Calculated properties

CdHgSe2 in P3m1, trigonal by r2SCAN meta-GGA => volume per atom 29.3 Å³/atom
Li2TaNbO6 in R3, rhombohedral by MACE-MPA-0 (machine-learned potential) => volume per atom 11.0 Å³/atom
In2SeS in P3m1, trigonal, ordered P3m1 structure with 33% unlike-atom pairs by MACE-MPA-0+D3(BJ) (machine-learned potential) => volume per atom 28.8 Å³/atom
SrCaO2 in P-6m2, hexagonal, +2% uniaxial deformation along [1-100] by PBE+D3 => volume per atom 15.7 Å³/atom
trigonal trimagnesium diarsenide by DFT (PBEsol) => volume per atom 21.0 Å³/atom; vs lab value: Mg3As2 (Pn-3m): volume 22.70 Å³/atom (diffraction)
antiperovskite Sc3InN in Pm-3m, cubic by DFT (PBEsol) => volume per atom 17.2 Å³/atom; vs lab value: volume 17.60 Å³/atom (diffraction)
InAlP2 in P-4m2 by GFN1-xTB (tight binding) => volume per atom 23.8 Å³/atom
Y2ScAlN4 in P2/m by r2SCAN meta-GGA => volume per atom 12.3 Å³/atom
LiBe2SiGe in P4/nmm, tetragonal by DFT-LDA => volume per atom 13.5 Å³/atom
PbSnSSe in Amm2, orthorhombic by rev-vdW-DF2 => volume per atom 26.5 Å³/atom
rock-salt zinc monoxide in Fm-3m, cubic, starting from the C2/c structure by rigid-ion Morse (force field) => volume per atom 9.1 Å³/atom; vs lab value: ZnO (P63mc): volume 11.90 Å³/atom (298 K, diffraction)
MgZnNF in P-6m2, hexagonal by PET-MAD-S 1.6+D3(BJ) (machine-learned potential) => volume per atom 11.7 Å³/atom
Ga4P3F3 in C2, monoclinic by PET-MAD-S 1.6 (machine-learned potential) => volume per atom 17.0 Å³/atom
Sr3HfTi2O9 in P4/mmm, -0.8% biaxial strain in the (110) plane by r2SCAN meta-GGA => volume per atom 12.5 Å³/atom
AgBiF4 in Cmmm, orthorhombic by r2SCAN meta-GGA => volume per atom 18.1 Å³/atom
HfPtSi in F-43m by DFT-LDA => volume per atom 18.0 Å³/atom; vs lab value: HfPtSi (Pnma): volume 15.91 Å³/atom (diffraction)
zinc-blende ZnSe in F-43m, +2.4% biaxial strain in the (001) plane by PET-MAD-S 1.6 (machine-learned potential) => volume per atom 23.2 Å³/atom; vs lab value: unstrained ZnSe (F-43m): volume 22.55 Å³/atom (diffraction)
scheelite calcium wolframate, external pressure of 6 GPa by DFT (PBE) => volume per atom 12.6 Å³/atom; vs lab value: CaWO4 (I41/a) at ambient pressure: volume 13.03 Å³/atom (diffraction)
NaLaTi2O6 (sodium lanthanum titanate) in Pmm2, orthorhombic, external pressure of 10 GPa by MACE-MPA-0 (machine-learned potential) => volume per atom 11.4 Å³/atom
wurtzite indium mononitride in P63mc, hexagonal by optB88-vdW => volume per atom 16.4 Å³/atom; vs lab value: volume 15.39 Å³/atom (diffraction)
InGaN2 in P3m1, -2% uniaxial strain along [11-20] by DFT (PBEsol) => volume per atom 13.3 Å³/atom
ThSb2 (thorium diantimonide) in P4/nmm, tetragonal, +1.5% biaxial strain parallel to (110) by PET-OMat-S (machine-learned potential) => volume per atom 30.5 Å³/atom; vs lab value: unstrained ThSb2 (P4/nmm): volume 28.97 Å³/atom (diffraction)
TlGaSe2 (thallium gallium selenide) in I4/mcm, tetragonal by DFT (PBEsol) => volume per atom 25.3 Å³/atom; vs lab value: volume 26.01 Å³/atom (diffraction)
HfGeO4 (hafnium germanate) in Cmmm, orthorhombic by SevenNet-l3i5 (machine-learned potential) => volume per atom 11.2 Å³/atom; vs lab value: HfGeO4 (I41/a): volume 10.34 Å³/atom (diffraction)
RuCoPtSi6 in Imm2, orthorhombic by DFT (PBE) => volume per atom 14.5 Å³/atom
ScInGa2O6 in R3 by DFT (PBEsol) => volume per atom 10.8 Å³/atom
NaLiSb2Se4 in Pmm2 by DFT (PBEsol) => volume per atom 24.0 Å³/atom
RbNaPb2Cl6 in P4/mmm, at 1.5 GPa by MACE-MPA-0 (machine-learned potential) => volume per atom 34.5 Å³/atom
PbSnO2 in Pma2, orthorhombic by DFT-LDA => volume per atom 17.5 Å³/atom
HfZrO4 (hafnium zirconate) in P21/c, monoclinic by DFT (PBE) => volume per atom 12.8 Å³/atom
Si2GeO6 in C222, orthorhombic by WC => volume per atom 14.6 Å³/atom
CsCl-type nickel monoaluminide, -0.75% biaxial strain parallel to (111) by EAM (force field) => volume per atom 11.2 Å³/atom; vs lab value: unstrained NiAl (Pm-3m): volume 11.96 Å³/atom (diffraction)